Calculated properties

Within r²SCAN+U+rVV10, nickel(II) bromide (space group No. 166) is found to have a TMF of 66 K and a paramagnetic Curie–Weiss temperature of 44 K. In the lab, NiBr2 (R-3m) shows a Curie-Weiss temperature of 48 K (in the basal plane, from the magnetic susceptibility, on a single crystal).